Simulation summary

VWN2 (Imm2), (100) surface, 7.1 Å film
functional: DFT (PBE)
work function: 4.49 eV

FeCoP (Pnma)
functional: DFT (PBE)
net moment: 0.66 μB per atom

beta-Si3N4(0001) surface, 4.4-Å-thick slab
functional: HSE06@PBE
theoretical band gap: 2.55 eV
experiment: bulk Si3N4 (amorphous): band gap = 5.0 eV (stoichiometric)

trigonal In3P2Sb (P3m1, trigonal), S(Sb) center, biaxially strained by +2% in the (0001) plane ({111} in cubic notation), substituted fraction 1/4
functional: DFT (PBEsol)
remark: doubtful
substitution energy: -0.65 eV

rhombohedral ordered Ga0.5Al0.5(10-10) surface (R-3m, rhombohedral), 8.3-Å-thick slab
functional: DFT (PBEsol)
mean distance to the nearest neighbour: 2.761 Å
distance between the film's outermost nuclei: 7.266 Å
shortest distance between two atoms: 2.739 Å

BeZn3S3Se (R3m)
functional: HSE03
theoretical widest gap near the Fermi level: 2.901 eV
theoretical gap between filled and empty levels: 2.901 eV

tetragonal WSi2(101) surface (I4/mmm, tetragonal), 12.0-Å-thick slab
functional: DFT (PBEsol)
work function: 5.09 eV
experiment: WSi2 (I4/mmm): work function = 4.7 eV (300 K)

triclinic ordered Si0.5Ge0.5 (P1, triclinic), neutral V(Si) center (site 4 of 5), cell size N_atoms = 30
functional: DFT (PBE)
theoretical gap between filled and empty levels: 0.000 eV

hexagonal AlInO3(10-10) surface (P6_3/mmc, hexagonal), 11.3-Å-thick slab
functional: PBE0@PBE
ionization potential: 7.21 eV

orthorhombic ordered Ta0.6Nb0.4C(010) surface (Immm, orthorhombic), 4.4-Å-thick slab
functional: DFT (PBE)
remark: doubtful: it includes the strain energy of another functional's geometry
surface energy: 1.67 J/m²

GaP(110) surface, 5.8-Å-thick slab
functional: WC
theoretical smallest direct gap: 0.818 eV
experiment: bulk GaP (zincblende, F-43m): smallest direct gap = 2.78 eV (300 K, at zone centre)

BaAl2Te4 (I422), (100) surface, 8.5 Å film
functional: PBE+D4
electron affinity: 3.39 eV

monoclinic RhSi(010) surface (P2_1/c, monoclinic), 4.6-Å-thick slab
functional: DFT (PBE)
surface energy: 1.47 J/m²

ScZnAlO4 (R3m)
functional: r2SCAN meta-GGA
remark: doubtful
hole mass (harmonic mean over directions): 1.778 m_e

SrNbO3 (Pnma)
functional: DFT (PBEsol)
density: 5.885 g/cm³
mean distance to the nearest neighbour: 2.141 Å
lattice constant a: 5.667 Å
lattice constant b: 8.027 Å
lattice constant c: 5.671 Å
mean distance from Nb to its 6 nearest neighbours: 2.017 Å
experiment: a = 5.689 Å (orthorhombic perovskite, powder, a, setting, diffraction, on the paper's own axes)

TiGe3Si2N8 (Pm), C substituting for N (site 2 of 8), 1 in 24
functional: DFT (PBE)
remark: doubtful: it includes the strain energy of another functional's geometry
substitution energy: 3.42 eV

rhombohedral Sn4As3 (R-3m, rhombohedral), Si(As) center (site 1 of 2), 1 of 12 replaced
functional: r2SCAN meta-GGA
remark: doubtful
density of states within about 0.4 eV of the Fermi level: 0.328 states/eV per atom

tetragonal K3NbO8 (I-42m, tetragonal), N(O) center (3-fold site), 1 of 16 replaced
functional: DFT (PBEsol)
substitution energy: 2.69 eV

monoclinic ordered SnS0.75Se1.25 (Cm, monoclinic)
functional: PBE+D3
energy of formation: -0.37 eV per atom

triclinic Mg2ZnCdCl8 (P-1, triclinic)
functional: PBE+D3(BJ)
mean electron mass: 0.45 electron masses

Co2FeAl (Fm-3m), (110) surface, 6.0 Å film
functional: DFT (PBE)
remark: doubtful: it includes the strain energy of another functional's geometry
surface energy: 2.29 J/m²

cubic SrCl2(111) surface, 12.0-Å-thick slab
functional: DFT (PBEsol)
distance between the film's outermost nuclei: 10.15 Å

TiSeTe, two-dimensional structure
functional: r2SCAN meta-GGA
mean in-plane Young's modulus of the sheet: 65.14 N/m

rhombohedral TiNb3Li4 (R-3m, rhombohedral), biaxially strained by -1% in the (111) plane
functional: DFT (PBEsol)
density of states within about 0.4 eV of the Fermi level: 0.639 states/eV per atom

Bi3SbTe6, Mn substituting for Bi (site 1 of 3) in a sheet, 1 in 6
functional: DFT (PBE)
remark: doubtful
work function: 4.91 eV

TaNbAl6 (P4/mmm), Fe substituting for Al (next to 8 Al and 4 Ta), 1 in 24
functional: PET-OMat-S (machine-learned potential)
substitution energy: 1.09 eV

orthorhombic TiNiGe2(100) surface (Pmn2_1, orthorhombic), 7.7-Å-thick slab
functional: PET-OMat-S (machine-learned potential)
surface energy: 1.09 J/m²

tetragonal InGa2Sb3(100) surface (I-4m2, tetragonal), 4.4-Å-thick slab
functional: PBEsol+D3(BJ)
electron affinity: 3.86 eV

ferroelectric LiTaO3
functional: MACE-MPA-0+D3(BJ) (machine-learned potential)
bulk modulus: 128 GPa
experiment: bulk modulus = 126.36 GPa (trigonal, 298 K, Hill average of measured adiabatic single-crystal elastic constants)

tetragonal IrPd2NiGe2(001) surface (P-4m2, tetragonal), 19.1-Å-thick slab
functional: r2SCAN meta-GGA
remark: doubtful: it includes the strain energy of another functional's geometry
surface energy: 1.36 J/m²

tetragonal TaRuNiAl(110) surface (P4mm, tetragonal), 6.3-Å-thick slab
functional: DFT (PBEsol)
mean distance to the nearest neighbour: 2.523 Å
distance between the film's outermost nuclei: 4.410 Å
shortest distance between two atoms: 2.423 Å

tetragonal TaSiAs (P4/nmm, tetragonal), neutral Ta(As) center, cell size N_atoms = 24
functional: DFT (PBE)
density of states within about 0.4 eV of the Fermi level: 0.318 states/eV per atom